Formula & Symmetry & Case & Theory & Remark & Result & measured \\
\hline
tetragonal Sc5Pd4Zn & P4/mmm & - & r2SCAN & - & energy of formation -0.83 eV/atom & - \\
monoclinic Hf4ZrS8Te2 & C2/m & atomically thin sheet, 1-layer & HSE06+D3 & - & calculated band gap 0.66 eV & - \\
orthorhombic CaCoOS & Cmc2_1 & - & HSE06 & - & calculated widest gap near the Fermi level 3.243 eV; calculated gap between filled and empty levels 3.243 eV; largest spin moment on one atom 2.443 μB & CaCoOS (P63mc): ordered moment = 2.72 μB (for Co, 8 K, neutron powder diffraction) \\
trigonal NaLiTa2S4 & P-3m1 & neutral V_Li defect, 72-atom cell, chemical potentials of the pure elements & LDA & doubtful: it includes the strain energy of another functional's geometry & defect formation energy 1.67 eV & - \\
Ra2Na3AgSi2S8 & P2 & - & r2SCAN & - & hole mass (harmonic mean over directions) 1.279 m_e; median energy of the optical transitions 7.067 eV; energy of mixing from RaAg2SiS4 and RaNa2SiS4 in the I222 structure 1.125 meV/atom & - \\
Cs2ThBr6 & Fm-3m & - & PBEsol & - & energy of formation -1.98 eV/atom & - \\
monoclinic Cr3MoB4 & Cm & - & r2SCAN & - & volume 8.8 Å³/atom & - \\
NbPt2Pd6 & C2/m & (001) surface, 17.7 Å film & r2SCAN & - & work function 4.94 eV & - \\
tetragonal Ti5IrGa2 & I4/mmm & (100) slab, 9.0 Å slab & PBEsol & - & calculated band gap 0.00 eV & - \\
monoclinic LiMgCdScTe4 & C2 & - & PET-OMat-S (machine-learned potential) & - & energy of mixing from LiCd2ScTe4 and LiMg2ScTe4 in the I-42m structure 0.464 meV/atom & - \\
monoclinic OsTlOCl4 & C2/m & - & r2SCAN+rVV10 & - & density of states within about 0.2 eV of the Fermi level 0.407 states/eV per atom & - \\
tetragonal GeSiC & I4_1md & (110) slab, 7.1 Å slab & PBEsol & - & electron affinity 4.73 eV & - \\
tetragonal Nb5VW4 & P4/mmm & (101) slab, 9.4 Å slab & HSE12 & - & work function 3.85 eV & - \\
rhombohedral Zr2WMo3 & R-3m & Nb_W defect, substitution level 1/4 & r2SCAN & - & density of states within about 0.4 eV of the Fermi level 0.588 states/eV per atom & - \\
rhombohedral Ga4AlP5 & R3m & neutral Xe_i defect, supercell of 40 atoms & PBE0@PBE & - & calculated widest gap near the Fermi level 1.562 eV; calculated gap between filled and empty levels 1.562 eV & - \\
full-Heusler ScPd2Sn & - & (110) slab, 9.2 Å slab & PBEsol & - & surface energy 1.30 J/m2 & - \\
tetragonal ScPtPdZn & I-4m2 & - & PET-OMAD-S (machine-learned potential) & - & elastic constant C44 75.80 GPa; Poisson's ratio (Hill average) 0.337; longitudinal speed of sound in a polycrystal 4.465 km/s; transverse speed of sound in a polycrystal 2.215 km/s; elastic Debye temperature 298.0 K & - \\
HfPtSi & P21/m & neutral Pt interstitial, 36-atom cell, from the pure elements & HSE06 & doubtful: it includes the strain energy of another functional's geometry & defect formation energy 3.78 eV & - \\
trigonal BaCuO6I & P312 & - & r2SCAN+rVV10 & - & calculated widest gap near the Fermi level 1.097 eV; calculated gap between filled and empty levels 1.097 eV & - \\
PtAg & - & slab model of the (110) surface, ~8 Å thick ({100} of the parent cubic lattice), outermost Ag replaced by Cu & HSE06 & - & work function 5.05 eV & - \\
orthorhombic Cd3Zn2SeTe4 & Imm2 & (010) slab, 6.6 Å slab & HISS & - & calculated band gap 2.28 eV & - \\
HfZrCS & R3m & (11-20) surface, 10.1 Å film & r2SCAN & - & calculated band gap 0.00 eV & - \\
LiSr3IrO6 & R-3c & La substituting for Sr, 1 in 12 & r2SCAN & - & net spin moment of the cell 7 μB; largest spin moment on one atom 0.865 μB & - \\
triclinic Sn8Si7C & P1 & Bi_Si defect (site 7 of 7), substitution level 1/14 & TASK & - & density of states within about 0.4 eV of the Fermi level 0.110 states/eV per atom & - \\
monoclinic Mg5ZnIn2 & C2/m & - & PBEsol & - & density of states within about 0.4 eV of the Fermi level 0.379 states/eV per atom & - \\
tetragonal Hf5Ru4Zn & P4/mmm & neutral V_Hf defect (site 1 of 3), 40-atom cell, chemical potentials of the pure elements & PET-OMat-S (machine-learned potential) & - & defect formation energy 3.96 eV & - \\
trigonal CuZnTe2 & P3m1 & - & HSE06 & - & density of states within about 0.2 eV of the Fermi level 0.409 states/eV per atom; mean Fermi velocity 5.553 10⁵ m/s & - \\
tetragonal Mn2Hg5 & P4/mbm & (100) slab, 4.9 Å slab & PBEsol & - & density of states within about 0.2 eV of the Fermi level 0.604 states/eV per atom; largest spin moment on one atom 3.970 μB & - \\
monoclinic Sc2VC2 & C2/c & (010) slab, 4.8 Å slab & r2SCAN & - & work function 2.96 eV & - \\
V4W5 & C2/m & (010) surface, 8.6 Å film & PBEsol & - & surface energy 3.28 J/m2 & - \\
monoclinic AgCu4F8 & C2/m & neutral V_F defect (site 1 of 3), supercell of 26 atoms & LDA & doubtful: the average over energy may be far from the value at the Fermi level itself, and can even change the other way & density of states within about 0.4 eV of the Fermi level 0.520 states/eV per atom; spin polarisation near the Fermi level -67.62 % & - \\
Ba3Zn3Ga & P-1 & K substituting for Ba (7-fold site), 1 in 12 & PBEsol & - & density of states within about 0.4 eV of the Fermi level 0.799 states/eV per atom & - \\